We ran PET-OMat-S (machine-learned potential) on Pb4SeS3 (Pm-3m) (+2.4% biaxial strain in the (001) plane, other dimensions held) and found that its energy relative to the unstrained cell is 12.49 meV/atom and its mean in-plane stress, positive in tension is 2.813 GPa.
We ran PET-MAD-S 1.6 (machine-learned potential) on four-layer hexagonal barium ruthenium trioxide and found that its volume is 13.4 Å³/atom. Measurements on BaRuO3 (R-3m) find a volume of 13.78 Å³/atom (diffraction).
When CoCd2 (Fddd) is calculated with PET-OMat-S (machine-learned potential) (remark: without LO-TO splitting), the highest zone-center phonon is 213 cm-1.
We ran GGA-PBEsol on KLaHfSnO6 (No. 99) (+1.2% isotropic strain within the (001) plane) and found that its calculated band gap is 2.81 eV.
When beta-gallium monosulfide (No. 194) (+3% isotropic strain within the (0001) plane) is calculated with PBE+D3(BJ), the calculated smallest direct gap is 0.966 eV. In experiments on unstrained GaS (P63/mmc), the smallest direct gap is 2.79 eV (powder, diffuse reflectance).
We ran GGA-PBEsol on Pd3Cu (No. 65) (+1.6% isotropic strain within the (001) plane) and found that its calculated band gap is 0.00 eV.
When CoNi4Si10 (No. 12) is calculated with MACE-MPA-0 (machine-learned potential), the formation energy is -0.39 eV/atom.
When CsAsI4 (No. 65) is calculated with r²SCAN, the density is 3.932 g/cm³, the mean distance to the nearest neighbour is 3.017 Å, the lattice constant a is 11.70 Å, the lattice constant b is 11.80 Å, the lattice constant c is 4.379 Å and the mean distance from the As site to its 6 nearest neighbours is 2.901 Å.
We ran optB86b-vdW on ordered AlTe0.5Se0.5 (No. 160) and found that its volume is 28.1 Å³/atom.
We ran r²SCAN on Pt2Pd4Ge2Si (No. 6) and found that its density of states within about 0.2 eV of the Fermi level is 0.206 states/eV per atom.
When CoAg (Cmmm) is calculated with r²SCAN, the magnetic moment is 0.96 μB/atom.
We ran GGA-PBE on erbium monosulfide (No. 225) (+1.2% uniaxial strain parallel to [001]) (remark: not the ground state) and found that its density is 7.581 g/cm³, its mean distance to the nearest neighbour is 2.783 Å, its shortest distance from S to its first shell of neighbours is 2.783 Å, its longest distance from S to its first shell of neighbours is 2.818 Å and its mean transverse strain is -0.069 %. As measured, unstrained ErS (Fm-3m) has a density of 8.38 g/cm³.
We ran GGA-PBE on Ti3C2Ge MAX phase and found that its formation energy is -0.89 eV/atom.
When LaCd2 (No. 191) is calculated with DFT-LDA, the formation energy is -0.40 eV/atom.
When FeAlN2O8 (C2) is calculated with GGA-PBE, the density is 2.919 g/cm³, the mean distance to the nearest neighbour is 1.458 Å, the lattice constant a is 6.272 Å, the lattice constant b is 6.450 Å, the lattice constant c is 6.717 Å and the β of the conventional cell is 90.03 °.
We ran PBE+D3 on ordered Sn2.5Ge0.5C2 (No. 44) (remark: doubtful: it includes the strain energy of another functional's geometry) and found that its formation energy is 0.79 eV/atom.
We ran rigid-ion Morse (force field) on GeSiO4 (Cmmm) (+1.2% uniaxial strain along [001]) and found that its energy relative to the unstrained cell is 1.592 meV/atom and its uniaxial stress, positive in tension is 4.757 GPa.
We ran GGA-PBEsol on Rb4RuS4 (No. 215) (remark: doubtful: the gap is so narrow that the bands may be inverted) and found that its hole mass (harmonic mean over directions) is 1.818 m_e.
We ran r²SCAN on a two-dimensional crystal of thallium monofluoride and found that its ionization potential is 6.11 eV.
When Hg2Cr2OF6 (No. 141) is calculated with PBE+U, the volume is 14.6 Å³/atom.
When copper aluminium ditelluride (No. 156) (+1% (0001) biaxial strain, out-of-plane dimension fixed) is calculated with GGA-PBEsol, the energy relative to the unstrained cell is 1.973 meV/atom and the mean in-plane stress, positive in tension is 1.203 GPa.
We ran GGA-PBE on Au4SbAs (P4mm) and found that its volume is 20.7 Å³/atom.
We ran GGA-PBEsol on PdAuSn8 (C222) and found that its volume is 24.6 Å³/atom.
When rutile hafnium(IV) oxide is calculated with PET-OMat-S (machine-learned potential), the bulk modulus is 211 GPa. Experiment gives HfO2 (PbCl2 type, Pnma) a bulk modulus of 340 GPa.